DFT results

LaCdPS (space group R-3m) (+5.4% shear strain between [0001] and [1-100]) was studied in DFT-r2SCAN, where its mean distance to the nearest neighbour equals 2.725 Å, its shortest distance from P to its first shell of neighbours equals 2.692 Å and its longest distance from P to its first shell of neighbours equals 2.749 Å.

Co4N (space group Pm-3m) (at 4 GPa) was studied in DFT-PBEsol, where its volume equals 10 Å³ per atom.

Zr2CrMnFe2 (space group Cmcm, No. 63) was studied in DFT-PBEsol, where its volume equals 14 Å³ per atom.

Within DFT-PBEsol, Sn4SiCGe4 (space group P1) (-1% biaxial strain in the (001) plane) is found to have a volume of 23 Å³ per atom.

CdZn4S2Te3 (space group Cm, No. 8) was studied in DFT-PBEsol, where its formation energy equals -0.5 eV per atom.

Within PET-OMAD-S (machine-learned potential), Sr2Mg2SiGe (space group P2_1/m, No. 11) is found to have a shear modulus (Hill average) of 31.55 GPa, a Young's modulus (Hill average) of 75.40 GPa, a Poisson's ratio (Hill average) of 0.195, a longitudinal speed of sound in a polycrystal of 4.840 km/s, a transverse speed of sound in a polycrystal of 2.980 km/s and an elastic Debye temperature of 333.6 K.

Ti2HfMoC4 (space group C2/m, No. 12) was studied in DFT-HSE06, where its density of states within about 0.2 eV of the Fermi level equals 0.262 states/eV per atom.

Within TASK, PbSn2ZnTe4 (space group Pmm2, No. 25) (P = 1.5 GPa) (remark: doubtful) is found to have a refractive index at 589 nm of 3.869.

Within r2SCAN+SOC, SrNiO3 (space group Pm-3m, No. 221) (remark: doubtful) is found to have a net magnetic moment of 0.3 μB per atom.

Within DFT-HSE06, Sr4CaZn (space group P4/mmm, No. 123) is found to have a volume of 46 Å³ per atom.

Within DFT-r2SCAN, RuNi3Cu3Al (space group R3m, No. 160) is found to have a density of states within about 0.2 eV of the Fermi level of 0.872 states/eV per atom.

In3GaS4 (space group Cm) (+2% biaxial strain in the (100) plane) was studied in r2SCAN+D3(BJ), where its lattice constant a equals 16.02 Å, its lattice constant b equals 3.867 Å, its lattice constant c equals 6.728 Å, its density equals 4.368 g/cm³, its mean distance to the nearest neighbour equals 2.464 Å and its shortest distance from In to its first shell of neighbours equals 2.512 Å.

Within MACE-MPA-0 (machine-learned potential), pre-perovskite PbTiO3 (under uniaxial strain of -2.4% in the [001] direction) is found to have an energy relative to the unstrained cell of 3.426 meV/atom and a uniaxial stress, positive in tension of -2.906 GPa.

Hg3S2Se (space group P6_3mc, No. 186) (+2% equibiaxial strain in (0001)) was studied in DFT-r2SCAN, where its energy relative to the unstrained cell equals 5.768 meV/atom and its mean in-plane stress, positive in tension equals 1.706 GPa.

MnCo2In3 (space group P4/mmm, No. 123) was studied in AM05, where its density of states within about 0.2 eV of the Fermi level equals 0.620 states/eV per atom, its spin polarisation near the Fermi level equals -20.13 % and its largest spin moment on one atom equals 2.987 μB.

Within DFT-PBEsol, MnCoAl (space group I4mm, No. 107) is found to have a bulk modulus of 159 GPa.

Within SevenNet-0 (machine-learned potential), Sr3Si2O7 (space group I4/mmm) is found to have a bulk modulus of 140 GPa.

SrMg3SnN4 (space group Cm) was studied in DFT-PBEsol (remark: doubtful), where its mean electronic relative permittivity equals 6.567 and its long-wavelength refractive index (mean over directions) equals 2.563.

Within HSE06+D3, C6H10Cl4N4Sn (space group P-1, No. 2) (P = 1 GPa) is found to have a lattice constant a of 7.029 Å, a lattice constant b of 7.155 Å, a lattice constant c of 7.324 Å, a density of 2.055 g/cm³, a mean distance to the nearest neighbour of 1.283 Å and a shortest distance from H to its first shell of neighbours of 1.038 Å.

In experiments on C8H9NOS (P-1) at ambient pressure, the volume is 10.35 Å³/atom (223 K, diffraction). C8H9NOS (space group P-1, No. 2) (P = 1.5 GPa) was studied in PET-MAD-S 1.6+D3(BJ) (machine-learned potential), where its volume equals 9 Å³ per atom.

Within DFT-r2SCAN, La6UO12 (space group R-3, No. 148) is found to have a hole mass (harmonic mean over directions) of 3.884 m_e.

Ti2Ni3Si4 (space group P-3m1, No. 164) was studied in DFT-r2SCAN, where its calculated band gap equals 0.0 eV.

Within SCAN, HgZn4S3Se2 (space group Imm2, No. 44) (remark: doubtful: it includes the strain energy of another functional's geometry) is found to have a formation energy of -0.7 eV per atom.

VMoTaO6 (space group P42nm) was studied in DFT-r2SCAN (remark: not the ground state; doubtful), where its density of states within about 0.4 eV of the Fermi level equals 0.394 states/eV per atom.

Within DFT-PBEsol, MnPd (space group P4/mmm, No. 123) (+3% biaxial strain in (001), no Poisson relaxation) (remark: not the ground state) is found to have a net magnetic moment of 2.2 μB per atom.

Within DFT-r2SCAN, Pd2NiIn (space group P4/mmm, No. 123) is found to have a formation energy of -0.3 eV per atom.

Zr2FeCo2 (space group Immm) was studied in EAM (force field), where its lowest optical phonon at the zone centre (negative if imaginary) equals 89.95 cm⁻¹.

C4H5Br3O3 (space group P-1, No. 2) (P = 6 GPa) was studied in HSE06+D3, where its calculated band gap equals 4.4 eV.

LuVNO (space group P4/mmm, No. 123) (+3% equibiaxial strain in (001)) was studied in DFT-PBEsol, where its volume equals 12 Å³ per atom.

SrCaMg2Zn2Ge4 (space group C222, No. 21) (under uniaxial strain of +2% in the [001] direction) was studied in DFT-r2SCAN, where its lattice constant a equals 6.113 Å, its lattice constant b equals 11.07 Å, its lattice constant c equals 6.285 Å, its density equals 4.665 g/cm³, its mean distance to the nearest neighbour equals 2.736 Å and its shortest distance from Ca to its first shell of neighbours equals 3.308 Å.

Within DFT-r2SCAN, a 2D form of WMo2ReS8 (uniaxial strain of -1% parallel to the shortest primitive vector) is found to have a density of states within about 0.2 eV of the Fermi level of 0.319 states/eV per atom, an energy relative to the unstrained cell of 1.201 meV/atom and a uniaxial stress, positive in tension of -1.025 N/m.

NbSnS4 (space group P2/m, No. 10) was studied in r2SCAN+D3(BJ), where its volume equals 22 Å³ per atom.